intermetallic MgZnCu (No. 74) was studied in GGA-PBE, where its V/N equals 15 Å³/atom.
MgCuVF₆ (magnesium copper vanadium fluoride) (No. 163) was studied in PBE+U, where its cell length a equals 5.203 Å and its unit-cell parameter c equals 9.218 Å.
tellurium-I (ε_[0001] = +1.2%, uniaxial) was studied in rev-vdW-DF2, where its lowest ω_opt(Γ) (< 0 if imaginary) equals 77.49 cm⁻¹.
NaAgO (sodium silver oxide) (No. 216) was studied in LAK (remark: doubtful: it includes the strain energy of another functional's geometry), where its relative total energy (I4/mmm phase taken as zero) equals 274.2 meV/atom.
intermetallic YScNi₂Ga₁₀ (No. 47) was studied in optB88-vdW, where its density of states N(E) averaged over approximately EF ± 0.4 eV equals 0.396 states/eV per atom.
Si₄GeC₃ (No. 215) was studied in CHGNet 0.3.0 (machine-learned potential), where its V/N equals 13 Å³/atom.
rock-salt CsF (Fm-3m) was studied in PET-OMat-S+D3(BJ) (machine-learned potential), where its V/N equals 28 Å³/atom. As measured, it has a volume of 27.11 Å³/atom (diffraction).
Mg₃Cd₂Zn₃Te₈ (magnesium cadmium zinc telluride) (No. 35) was studied in PBE0@PBE, where its calculated bandgap energy equals 2.9 eV.
rhombohedral potassium niobium oxide (No. 160) was studied in LDA, where its elastic stiffness coefficient c33 equals 278.0 GPa, its elastic stiffness coefficient c44 equals 47.74 GPa, its Poisson's ratio νH in the Hill approximation equals 0.340, its longitudinal sound speed in the polycrystalline material equals 7.339 km s⁻¹, its transverse elastic wave velocity in the polycrystal equals 3.617 km s⁻¹ and its Debye temperature from elastic wave velocities equals 517.4 K.
HfTiO4 (P-4m2) (at 20 GPa) was studied in GGA-PBE, where its V/N equals 10 Å³/atom.
In2AlSb3 (I-4m2) was studied in PBE0@PBE, where its calculated bandgap energy equals 1.4 eV.
Within PBE+D3(BJ), a 2D form of SnSSe (in-plane εxx = εyy = -1.2%) (remark: doubtful) is found to have an E_vac − E_VBM of 5.8 eV.
Within GGA-PBE, intermetallic Be₄CuAl (No. 216) (biaxial ε∥ = -4.5%, (110) plane) is found to have a crystallographic density Dx of 3.915 g/cc, an average distance from each atom to its closest neighbor of 2.198 Å, a shortest center-to-vertex distance in the Cu coordination polyhedron of 2.415 Å, a longest Cu–X distance (X = first-shell neighbor) of 2.655 Å and a strain perpendicular to the (110) plane of 2.058 %.
In3SbTe6 (R3m) was studied in vdW-DF-cx, where its density of states N(E) averaged over approximately EF ± 0.2 eV equals 0.297 states/eV per atom.
Within GFN1-xTB (tight binding), Si₃CGe₂ (No. 156) (biaxial ε∥ = +2.25%, (0001) plane) is found to have a density of states N(E) averaged over approximately EF ± 0.2 eV of 0.046 states/eV per atom, an E_strained − E_unstrained of 9.362 meV/atom and a direction-averaged in-plane stress σip (positive for tension) of 3.771 GPa.
MoTiSe₂Te₂ (No. 6) was studied in GGA-PBE (remark: doubtful: it includes the strain energy of another functional's geometry), where its heat of formation equals -0.5 eV per atom.